First-principles data

Task: estimate the MACE-MPA-0 (machine-learned potential) result for AuCu3-type LuGa3.
Answer: formation energy -0.51 eV per atom
In experiments on it, the formation enthalpy is -209 kJ/mol (high-temperature direct synthesis calorimetry).

Task: estimate the DFT-PBE result for InGa2AlS6 [R3, #146].
Answer: volume 19.4 Å³ per atom

Task: estimate the PET-OMat-S (machine-learned potential) result for La5N4Sb [C2/m, #12] (-1.5% biaxial strain in the (010) plane).
Answer: energy relative to the unstrained cell 3.490 meV/atom and mean in-plane stress, positive in tension -1.518 GPa

Q: What does DFT (LDA) give for B2 ruthenium monoaluminide [Pm-3m, #221] (+2.4% biaxial strain in the (001) plane) (remark: without LO-TO splitting)?
A: The highest zone-center phonon is 312 cm⁻¹.

Task: estimate the PET-OMat-S (machine-learned potential) result for α-zirconium (-3% biaxial strain in the (10-10) plane).
Answer: energy relative to the unstrained cell 17.10 meV/atom and mean in-plane stress, positive in tension -4.033 GPa

Task: estimate the DFT-PBEsol result for a free-standing 2D crystal of hafnium tritelluride (HfTe3) (remark: without LO-TO splitting).
Answer: highest zone-center phonon 196 cm⁻¹

Task: estimate the DFT-PBEsol result for a free-standing 2D crystal of germanium(II) sulfide (GeS).
Answer: computed smallest direct gap 1.865 eV

Q: What does DFT-PBEsol give for ordered Mg0.5Zn0.5O [R-3m, #166] (remark: without LO-TO splitting)?
A: The highest zone-center phonon is 535 cm⁻¹.